{"formula": "GaNiTa", "sg": "F-43m, cubic", "case": "+1% biaxial strain in the (001) plane", "xc": "MS-PBEl", "computed band-gap energy [eV]": 0.23}
{"formula": "FeRbSe2", "sg": "C2/c, monoclinic", "case": "+0.8% biaxial strain in the (010) plane", "xc": "r2SCAN meta-GGA", "computed band-gap energy [eV]": 1.13}
{"formula": "calcium titanate", "sg": "R3c, rhombohedral", "xc": "r2SCAN meta-GGA", "computed band-gap energy [eV]": 3.10, "expt.": "CaTiO3 (Pnma): band gap = 3.4 eV (single crystal)"}
{"formula": "Mg2Cd3S3Se2", "sg": "R3m", "case": "-3% biaxial strain in the (0001) plane", "xc": "HSE03", "computed band-gap energy [eV]": 1.59}
{"formula": "ordered Cd0.5Zn0.5Se0.5Te0.5", "sg": "R3m, rhombohedral", "xc": "vdW-DF-C09", "computed band-gap energy [eV]": 0.00}
{"formula": "Y2InSc2N5", "sg": "C2/m, monoclinic", "xc": "optB88-vdW", "computed band-gap energy [eV]": 0.78}
{"formula": "Ga2AlB3N2P4", "sg": "Cm", "case": "+1.5% biaxial strain in the (001) plane, other dimensions held", "xc": "HSE06 hybrid DFT", "computed band-gap energy [eV]": 1.01}
{"formula": "InGaPAs", "sg": "R3m", "xc": "WC", "computed band-gap energy [eV]": 0.00}
{"formula": "ordered Mg0.5Zn0.5S0.75Se0.25", "sg": "R3m, rhombohedral", "case": "on the lattice of Cd2Zn2S3Se", "xc": "r2SCAN meta-GGA", "computed band-gap energy [eV]": 2.18}
{"formula": "HfLaC", "sg": "Pmmn, orthorhombic", "xc": "HSE12s", "computed band-gap energy [eV]": 0.00}
{"formula": "ordered MoSe0.5Te1.5", "sg": "Pm, monoclinic", "case": "+3% uniaxial strain along [100]", "xc": "vdW-DF2", "computed band-gap energy [eV]": 0.00}
{"formula": "ScAu5", "sg": "F-43m", "xc": "HSEsol", "computed band-gap energy [eV]": 0.00}
{"formula": "CaSrSb", "sg": "I4/mmm, tetragonal", "xc": "r²SCANh", "computed band-gap energy [eV]": 0.77}
{"formula": "AlSbO4", "sg": "Cmmm", "xc": "HSE06 hybrid DFT", "computed band-gap energy [eV]": 3.94}
{"formula": "fluorine", "sg": "Fmmm, orthorhombic", "case": "at 2 GPa", "xc": "r²SCAN-L", "computed band-gap energy [eV]": 2.77}
{"formula": "ordered In0.5Al0.5Sb0.25As0.75", "sg": "Cm, monoclinic", "xc": "HSE06 hybrid DFT", "computed band-gap energy [eV]": 1.05}
{"formula": "wurtzite beryllium oxide", "case": "+2.25% shear strain between [1-100] and [11-20]", "xc": "PBE0-1/3", "computed band-gap energy [eV]": 11.20, "expt.": "unstrained BeO (P63mc): band gap = 10.6 eV"}
{"formula": "Cr7Mo", "sg": "I4/mmm, tetragonal", "case": "+2% biaxial strain in the (001) plane, other dimensions held", "xc": "HSE06 hybrid DFT", "computed band-gap energy [eV]": 0.00}
{"formula": "Al5GaP6", "sg": "P-4m2, tetragonal", "xc": "M08-SO", "computed band-gap energy [eV]": 4.05}
{"formula": "ordered Zr0.5Ti0.5VN2", "sg": "Pmmm, orthorhombic", "xc": "HSE06 hybrid DFT", "computed band-gap energy [eV]": 0.00}
{"formula": "PdV", "sg": "Pmma, orthorhombic", "xc": "rMS-RPBEl", "computed band-gap energy [eV]": 0.00}
{"formula": "Rb4Br3I", "sg": "Cmmm", "xc": "GW (G0W0@HSE06)", "computed band-gap energy [eV]": 6.63}
{"formula": "ordered LaZnGe0.5Sn0.5", "sg": "P-6m2, hexagonal", "xc": "HSE06 hybrid DFT", "computed band-gap energy [eV]": 0.00}
{"formula": "AlZnBO4", "sg": "I-4, tetragonal", "case": "at 12 GPa", "xc": "r²SCAN+D3(BJ)-ATM", "computed band-gap energy [eV]": 5.22}
{"formula": "Hf4Au4InGa3", "sg": "P-43m", "xc": "DD-r²SCANH", "computed band-gap energy [eV]": 0.82}
{"formula": "ordered Mg0.5Zn0.5PbSe2", "sg": "P-42m, tetragonal", "xc": "HSE06 hybrid DFT", "computed band-gap energy [eV]": 1.04}
{"formula": "ordered WS1.5Te0.5", "sg": "P3m1, trigonal", "case": "+2% uniaxial strain along [11-20], other dimensions held", "xc": "HSE06+D3(BJ)", "computed band-gap energy [eV]": 0.63}
{"formula": "SrMgAl4", "sg": "P6/mmm", "case": "-1% uniaxial strain along [11-20]", "xc": "HSE06 hybrid DFT", "computed band-gap energy [eV]": 0.00}
{"formula": "platinum digermanide", "sg": "Pnnm, orthorhombic", "case": "-2% biaxial strain in the (001) plane", "xc": "HISS", "computed band-gap energy [eV]": 0.00, "expt.": "unstrained PtGe2 (Pnnm): band gap = 0 eV (metallic, no gap)"}
{"formula": "YCa2S3", "sg": "P-3m1, trigonal", "xc": "OFR2", "computed band-gap energy [eV]": 0.00}
{"formula": "ordered Ba0.75Ca0.25", "sg": "Pm-3m, cubic", "xc": "GGA-PBEsol", "computed band-gap energy [eV]": 0.00}
{"formula": "CsKTe", "sg": "F-43m", "xc": "DD-RSH-CAM", "computed band-gap energy [eV]": 3.56}